Pb2GeTe2Se (space group C2/c, #15)
functional: DFT-r2SCAN
conduction-band effective mass: 0.14 m0

MnP-type PdSi (space group Pnma), Cd substituting for Pd, 1 in 16
functional: DFT-HSE06
density of states N(E) averaged over approximately EF ± 0.4 eV: 0.250 states/eV per atom

AuNiBi2 (space group P-3m1), (10-10) surface, 7.5 Å film
functional: DFT-r2SCAN
E_surf: 0.51 J m-2

AlB2-type VB2 (space group P6/mmm, #191), N replacing B (N_{B}), 1 in 16
functional: DFT-HSE06
substitution energy E_sub: 4.27 eV

Ta2IrAl3 (space group P63/mmc), neutral Ir vacancy, 36-atom cell, from the pure elements
functional: DFT (LDA)
remark: doubtful: it includes the strain energy of another functional's geometry
formation energy E_f: 3.48 eV

ScZr2As (space group Cmcm, #63), Sb replacing As (Sb_{As}), 1 in 6
functional: DFT (LDA)
density of states N(E) averaged over approximately EF ± 0.4 eV: 0.926 states/eV per atom

A15 Nb3Ir, Li replacing Nb (Li_{Nb}), 1 in 24
functional: r2SCAN+rVV10
density of states N(E) averaged over approximately EF ± 0.4 eV: 0.644 states/eV per atom

YSc2Cu (space group Cmcm, #63)
functional: r2SCAN+rVV10
atomic volume: 22.9 A^3/atom

rock-salt InSe (space group Fm-3m), (001) surface, 8.7 Å film
functional: HSE12s
remark: doubtful
work function φ: 4.33 eV
measured: InSe (R3m): work function 4.5 eV ((001) face, XPS secondary-electron cutoff)

SrTa2O6 (space group P-31m)
functional: DFT-r2SCAN
formation enthalpy: -3.28 eV per atom

Sc2Ni3Zn (space group P6_3/mmc, #194), (10-10) facet, 4.3 Å film
functional: DFT-HSE06
calculated electronic band gap: 0.00 eV

galena (PbS), Ni replacing Pb (Ni_{Pb}), 1 in 16
functional: DFT-r2SCAN
a-axis lattice constant: 5.963 angstrom
doped-site bond distance d_avg, averaged over the 6 nearest neighbours: 2.928 angstrom
lattice volume change on a per-atom basis: -0.586 %

Mn3ReAl2 (space group Amm2, #38)
functional: DFT (LDA)
remark: doubtful: it includes the strain energy of another functional's geometry
formation enthalpy: -0.26 eV per atom

KCr3O8 (space group P-1, #2), neutral O interstitial (O_{i}), 36-atom cell
functional: HISS
calculated largest Eg near the Fermi energy: 3.430 eV
calculated gap between the highest occupied and lowest unoccupied levels: 3.430 eV
net magnetic moment of the simulation cell (spin only): 9 μB
largest single-site spin moment (m_max): 2.552 μB

ZrPbO4 (space group C2/c), S substituting for O, 1 in 16
functional: DFT-HSE06
calculated largest Eg near the Fermi energy: 2.454 eV
calculated gap between the highest occupied and lowest unoccupied levels: 2.454 eV

BaFe2P2O8 (space group R-3, #148), Sb replacing P (Sb_{P}), 1 in 8
functional: HLE16
net magnetic moment of the simulation cell (spin only): 32 μB
largest single-site spin moment (m_max): 3.666 μB

Te4AsP3S2 (space group Cm)
functional: rVV10
shear modulus (VRH average): 10.93 GPa
E_VRH: 28.14 GPa
highest zone-center phonon frequency of the computed cell: 457.3 cm-1
Poisson's ratio from the Hill-averaged bulk and shear moduli: 0.287

MoCo8 (space group I4/mmm, #139), (001) facet, 5.2 Å film
functional: DFT-PBEsol
magnetic moment per atom: 1.19 Bohr magnetons per atom

Ti4AlN3 (space group P6_3/mmc, #194), S replacing N (S_{N}) (site 2 of 2), 16.7% S
functional: TM
remark: doubtful
net magnetic moment of the simulation cell (spin only): 0.404 μB
largest single-site spin moment (m_max): 0.157 μB

Hg7ZnTe8 (space group Pm), P substituting for Te (site 4 of 8), 1 in 16
functional: r2SCAN+SOC
remark: doubtful: it includes the strain energy of another functional's geometry
substitution energy E_sub: 0.87 eV

MgZr3Ti2 (space group P4/mmm, #123), neutral missing Ti atom (v_{Ti}), 24-atom cell
functional: MS-B86bl
density of states N(E) averaged over approximately EF ± 0.4 eV: 1.082 states/eV per atom

MgCd3O4 (space group Cmmm, #65), neutral H interstitial (H_{i}), 32-atom cell
functional: DFT-HSE06
calculated largest Eg near the Fermi energy: 0.954 eV
calculated gap between the highest occupied and lowest unoccupied levels: 0.000 eV

Ge6SiC (space group Cm, #8), (010) facet, 7.5 Å film
functional: HISS
calculated electronic band gap: 0.63 eV

CuGa4AlO8 (space group F-43m), neutral H interstitial, 28-atom cell
functional: DFT-HSE06
remark: doubtful: a missing or small moment may come from starting with too little spin, or none
density of states N(E) averaged over approximately EF ± 0.4 eV: 0.084 states/eV per atom